With rev-vdW-DF2, we obtain for orthorhombic BeHfSe3 (beryllium hafnium selenide) (Cmc21) a ρ_calc of 6.20 g cm⁻³ and a formation energy with respect to competing phases of 116 meV atom⁻¹.
Calculations on cubic MgIrPt6 intermetallic (Fm-3m) with r2SCAN meta-GGA yield a calculated energy band gap of 0.00 eV.
Calculations on hexagonal Hf2Zr3Ir3N (hafnium zirconium iridium nitride) (P63/mcm) with a learned potential, at 300 K with vibrations, on a structure that the potential relaxed and DFT didn't yield a vibrationally corrected equilibrium volume at 300 K (machine learning interatomic potential) of 16.94 Å³/atom.
With HSE06 hybrid DFT, we obtain for monoclinic LiLaO(OH)2 (P21/m) a net spin moment of 0.00 μB per atom.
With r²SCAN+rVV10, we obtain for NiAs-type VTe (P63/mmc) a cell volume per atom of 22.6 Å³/atom. Experimentally, it has a volume of 20.61 Å³/atom (diffraction).
Calculations on tetragonal RbAuP (rubidium gold phosphide) (P41212) with r²SCAN+rVV10 yield a cell volume per atom of 27.8 Å³/atom.
With r²SCAN+rVV10, we obtain for double perovskite Cs2NaLaCl6 a lowest optical phonon frequency of -31 cm-1 and a highest vibrational frequency of 295 cm-1.
Calculations on tetragonal K2Pt2B (potassium platinum boride) (I4cm) with r2SCAN meta-GGA yield an intermediate principal plasma energy normalized to the largest of 1.
With r2SCAN meta-GGA, we obtain for orthorhombic Cs2SnO3 (cesium tin oxide) (Cmcm) a cell volume per atom of 21.4 Å³/atom.
Calculations on cubic Ba2CaSeO6 (Fm-3m) with r2SCAN meta-GGA yield a formation energy per atom of -2.38 eV atom⁻¹.
Calculations on tetragonal TbOsPO (P4/nmm) with r2SCAN meta-GGA (remark: 4f moments left out) yield a net spin moment of 0.00 μB per atom.
With r2SCAN meta-GGA, we obtain for trigonal Li2ZrN2 (lithium zirconium nitride) (P-3m1) a calculated energy band gap of 2.13 eV.
Calculations on rhombohedral CdPoF6 (R-3) with r2SCAN meta-GGA yield a formation energy per atom of -2.36 eV atom⁻¹.
Calculations on orthorhombic Li2Ti3ReSi3 (lithium titanium rhenium silicide) (Amm2) with r2SCAN meta-GGA yield a highest Γ-point phonon frequency without LO–TO splitting of 546 cm-1, a lowest optical phonon frequency of 130 cm-1 and an RMS phonon frequency of 321 cm-1.
With HSE06 hybrid DFT, we obtain for Li2Al3O4N (Cmc21) a calculated energy band gap of 5.61 eV.
With r2SCAN meta-GGA, we obtain for monoclinic PdZr2Se4 (palladium zirconium selenide) (Pm) a calculated energy band gap of 0.16 eV.
Calculations on monoclinic CaGa2I4 (calcium gallium iodide) (C2/m) with r²SCAN+rVV10 yield a formation energy per atom of -0.96 eV atom⁻¹.
With r²SCAN, of the electrons alone, at long wavelengths, we obtain for orthorhombic Cs2Ag2ZrTe4 (cesium silver zirconium telluride) (C222) a refractive index n of 2.338 and a linear birefringence of 0.177.
With Boltzmann equation in r²SCAN, we obtain for tetragonal LuPaO4 (lutetium protactinium oxide) (P4/mmm) (temperature: 300) a mean phonon thermal conductivity at 300 K calculated with the r2SCAN functional of 10.4 W/m-K.
With derived from G0W0 from r²SCAN (with r²SCAN's spin-orbit coupling added), we obtain for orthorhombic HfGeTe4 (Cmc21) a calculated absolute difference between the G0W0+SOC band gap and 0.95 eV of 0.21 eV.
With r2SCAN meta-GGA, we obtain for LiMnSb (P4/nmm) a highest magnetic moment on any atom of 4.03 μ_B, a magnetization of 0.00 T and an energy change from FM to the most stable non-FM ordering of -321 meV per magnetic atom.
Calculations on trigonal Rb2In4O7 (rubidium indium oxide) (P-31m) with r2SCAN meta-GGA yield a calculated energy band gap of 2.13 eV.
With r2SCAN meta-GGA, we obtain for monoclinic PbBeB2O5 (P21/c) a net spin moment of 0.00 μB per atom.
With r2SCAN meta-GGA, we obtain for tetragonal CsBrF (I4/mmm) a r2SCAN electronic dielectric constant of 2.77.
With a calculation of effective masses (r²SCAN on HSE06's structure, without spin-orbit coupling), we obtain for trigonal LiSi(CN2)N (P3m1) a smallest principal effective mass of holes of 2.06 m_0, a separation ΔE between the top valence band and the next lower band at the hole band edge of 0.00 eV, a minimum same-k energy spacing from the lowest conduction band to the next near the conduction band minimum in r²SCAN of 2.21 eV and a minimum energy spacing between the highest and second-highest valence bands near the band edge of 0.00 eV.
Calculations on orthorhombic LiMgAs (lithium magnesium arsenide) (Pnma) with a calculation of effective masses (r²SCAN on HSE06+D3's structure, without spin-orbit coupling) yield a smallest principal effective mass of holes of 0.16 m_0, a highest hole effective mass in any crystal direction of 3.13 m_0, a separation ΔE between the top valence band and the next lower band at the hole band edge of 0.31 eV, a smallest vertical gap to the next band up among states near the conduction band edge of 0.61 eV, a minimum energy spacing between the highest and second-highest valence bands near the band edge of 0.10 eV and a r2SCAN mean effective mass m* of the heavier carrier type of 0.37 m_0.
Calculations on orthorhombic Cs2AgSb (cesium silver antimonide) (Cmcm) with r²SCAN+rVV10 yield a cell volume per atom of 40.8 Å³/atom.
With GGA-PBEsol, we obtain for tetragonal RuIr4PtBe4 intermetallic (P4/mmm) a formation energy per atom of -0.51 eV atom⁻¹.
Calculations on cubic YHO (F-43m) with GGA-PBEsol yield an isochoric thermal pressure coefficient γV at 300 K calculated with PBEsol of 3.34 MPa/K and an absolute value of the mean linear thermal expansion coefficient at 300 K (PBEsol) of 8.7 10⁻⁶/K.
With HSE06 hybrid DFT, we obtain for rhombohedral Hg6TaTe4F9 (R3) a calculated energy band gap of 3.63 eV.
With r2SCAN meta-GGA, we obtain for BaCaS2 (R-3m) a net spin moment of 0.00 μB per atom.
With r2SCAN meta-GGA, we obtain for orthorhombic Sr2SnTe3 (strontium tin telluride) (Imm2) a ρ_calc of 5.13 g cm⁻³, a formation energy with respect to competing phases of 23 meV atom⁻¹ and an E_coh of 3.70 eV atom⁻¹.